{"compound": "Al2TaNbO8", "space_group": "Cm", "system": "neutral He interstitial, 36-atom cell", "method": "DD-RSH-CAM", "calculated largest spacing between adjacent energy levels near the Fermi level [eV]": 7.001, "calculated occupied-unoccupied gap [eV]": 7.001}
{"compound": "BaPbZr₂O₆ (barium lead zirconium oxide)", "space_group": "Cm, #8", "system": "substitutional N impurity at the O site (N_O) (site 2 of 4), site fraction 1/24", "method": "DD-r²SCANH", "remark": "doubtful", "calculated largest spacing between adjacent energy levels near the Fermi level [eV]": 2.651}
{"compound": "tetragonal rutile SnO₂", "system": "substitutional Br impurity at the O site (Br_O), site fraction 1/16", "method": "DFT-HSE06", "calculated largest spacing between adjacent energy levels near the Fermi level [eV]": 1.816, "calculated occupied-unoccupied gap [eV]": 0.000, "experiment": "undoped SnO2 (P42/mnm): band gap = 3.5 eV (approximate)"}
{"compound": "Sc₇CoBr₁₂ (scandium cobalt bromide)", "space_group": "R3̄, #148", "system": "substitutional Se impurity at the Br site (Se_Br) (site 1 of 2), Se doping level: 8.33%", "method": "r²SCAN+rVV10", "calculated largest spacing between adjacent energy levels near the Fermi level [eV]": 0.952, "calculated occupied-unoccupied gap [eV]": 0.232}
{"compound": "NiWO₄ (nickel tungsten oxide)", "space_group": "P2/c, #13", "system": "substitutional C impurity at the O site (C_O) (next to 2 Ni and 1 W), site fraction 1/16", "method": "DFT-HSE06", "remark": "not the ground state", "calculated largest spacing between adjacent energy levels near the Fermi level [eV]": 1.501, "calculated occupied-unoccupied gap [eV]": 1.501, "total magnetization of the cell [μB]": 8, "largest single-site spin moment (m_max) [μB]": 1.761, "experiment": "undoped NiWO4 (wolframite, P2/c): band gap = 2.97 eV"}
{"compound": "La2ZnTiO6", "space_group": "P21/c", "system": "Sc substituting for La, 1 in 8", "method": "vdW-DF-cx", "calculated largest spacing between adjacent energy levels near the Fermi level [eV]": 3.094, "calculated occupied-unoccupied gap [eV]": 3.094, "experiment": "undoped La2ZnTiO6 (P21/c): band gap = 3.9 eV (powder, diffuse reflectance)"}
{"compound": "CsK2RhO2", "space_group": "I4/mmm", "system": "neutral K vacancy, 30-atom cell", "method": "DFT-HSE06", "calculated largest spacing between adjacent energy levels near the Fermi level [eV]": 2.538, "calculated occupied-unoccupied gap [eV]": 0.000, "total magnetization of the cell [μB]": 11, "largest single-site spin moment (m_max) [μB]": 1.256}
{"compound": "SnSb₂Te₄", "space_group": "R3̄m, #166", "system": "substitutional S impurity at the Te site (S_Te) (3-fold site), site fraction 1/16", "method": "DFT-HSE06", "calculated largest spacing between adjacent energy levels near the Fermi level [eV]": 0.631, "calculated occupied-unoccupied gap [eV]": 0.631}
{"compound": "CsAgZrF₆ (cesium silver zirconium fluoride)", "space_group": "P312, #149", "system": "neutral Ar interstitial defect (Arᵢ), supercell size: 27 atoms", "method": "DD-r²SCANH", "calculated largest spacing between adjacent energy levels near the Fermi level [eV]": 9.165, "calculated occupied-unoccupied gap [eV]": 9.165}
{"compound": "CaZnPH", "space_group": "R-3m", "system": "neutral Zn interstitial, 32-atom cell", "method": "HSE12s", "calculated largest spacing between adjacent energy levels near the Fermi level [eV]": 0.581, "calculated occupied-unoccupied gap [eV]": 0.581}
{"compound": "Bi₂Si₃O₉", "space_group": "P6₃/m, #176", "system": "substitutional Pt impurity at the Si site (Pt_Si), site fraction 1/6", "method": "HISS", "calculated largest spacing between adjacent energy levels near the Fermi level [eV]": 2.438, "calculated occupied-unoccupied gap [eV]": 2.438}
{"compound": "H₃Sn₂PCO₃Cl₂", "space_group": "P1̄, #2", "method": "r²SCAN+rVV10", "calculated largest spacing between adjacent energy levels near the Fermi level [eV]": 3.668, "calculated occupied-unoccupied gap [eV]": 3.668}
{"compound": "Cd₃HgZnS₅ (cadmium mercury zinc sulfide)", "space_group": "P1, #1", "method": "r²SCAN+SOC", "calculated largest spacing between adjacent energy levels near the Fermi level [eV]": 1.188, "calculated occupied-unoccupied gap [eV]": 1.188}
{"compound": "GaIn₇P₅As₃", "space_group": "P3m1, #156", "method": "EV93", "calculated largest spacing between adjacent energy levels near the Fermi level [eV]": 0.615, "calculated occupied-unoccupied gap [eV]": 0.615}
{"compound": "HfP₂S₆", "space_group": "Fdd2, #43", "method": "DFT-r2SCAN", "calculated largest spacing between adjacent energy levels near the Fermi level [eV]": 2.689, "calculated occupied-unoccupied gap [eV]": 2.689}
{"compound": "CuGaSnSe₄ (copper gallium tin selenide)", "space_group": "I4̄, #82", "system": "neutral Se vacancy (V_Se), supercell size: 35 atoms", "method": "rev-vdW-DF2", "calculated largest spacing between adjacent energy levels near the Fermi level [eV]": 0.667, "calculated occupied-unoccupied gap [eV]": 0.667, "experiment": "undoped CuGaSnSe4 (tetragonal): band gap = 1.42 eV"}
{"compound": "ScNiAlO4", "space_group": "Imma", "system": "neutral Ni vacancy, 28-atom cell", "method": "DFT-HSE06", "remark": "not the ground state", "calculated largest spacing between adjacent energy levels near the Fermi level [eV]": 0.675, "total magnetization of the cell [μB]": 4, "largest single-site spin moment (m_max) [μB]": 1.721}
{"compound": "K₃BP₂", "space_group": "C2/c, #15", "system": "neutral P vacancy (V_P), supercell size: 24 atoms", "method": "DFT-r2SCAN", "calculated largest spacing between adjacent energy levels near the Fermi level [eV]": 1.661, "calculated occupied-unoccupied gap [eV]": 0.211}
{"compound": "scheelite-type VScO₄", "system": "substitutional Ru impurity at the Sc site (Ru_Sc), site fraction 1/10", "method": "DFT-PBEsol", "remark": "doubtful", "calculated largest spacing between adjacent energy levels near the Fermi level [eV]": 0.635, "experiment": "undoped VScO4 (I41/amd): optical gap = 3.49 eV (77 K, lowest band of the luminescence excitation spectrum)"}
{"compound": "Mg₂CdHgTe₄ (magnesium cadmium mercury telluride)", "space_group": "P3m1, #156", "method": "DFT (LDA)", "calculated largest spacing between adjacent energy levels near the Fermi level [eV]": 0.449, "calculated occupied-unoccupied gap [eV]": 0.449}
{"compound": "CrVO4-type AlPO₄", "method": "DFT (LDA)", "calculated largest spacing between adjacent energy levels near the Fermi level [eV]": 5.120, "calculated occupied-unoccupied gap [eV]": 5.120, "experiment": "AlPO4 (phase not stated): optical gap = 8.1 eV"}
{"compound": "ordered BeS₀.₅Se₀.₅", "space_group": "P4̄m2, #115", "system": "substitutional As impurity at the S site (As_S), As doping level: 6.25%", "method": "PBEsol0", "calculated largest spacing between adjacent energy levels near the Fermi level [eV]": 1.956, "calculated occupied-unoccupied gap [eV]": 1.533, "total magnetization of the cell [μB]": 1, "largest single-site spin moment (m_max) [μB]": 0.281}
{"compound": "KAuCdS₂ (potassium gold cadmium sulfide)", "space_group": "P2/c, #13", "system": "substitutional Se impurity at the S site (Se_S), site fraction 1/12", "method": "HISS", "calculated largest spacing between adjacent energy levels near the Fermi level [eV]": 3.311, "calculated occupied-unoccupied gap [eV]": 3.311}
{"compound": "PtN₂ (platinum nitride)", "space_group": "Pa3̄, #205", "system": "substitutional Br impurity at the Pt site (Br_Pt), site fraction 1/8", "method": "DFT-HSE06", "calculated largest spacing between adjacent energy levels near the Fermi level [eV]": 0.338, "calculated occupied-unoccupied gap [eV]": 0.000}